rhombohedral magnesium zinc oxide (MgZnO₂) (R-3m, no. 166), +1.8% shear strain between [0001] and [11-20]; RS-DDH; calculated band gap: 5.1 eV; vs observed: MgZnO2 (alloy, P63mc): band gap = 4.5 eV (film)
tetragonal silver zinc lead sulfide (Ag₂ZnPbS₄) (I-42m, no. 121), at 3 GPa; PET-OMat-S (machine-learned potential) (remark: without LO-TO splitting); top optical phonon: 294 cm-1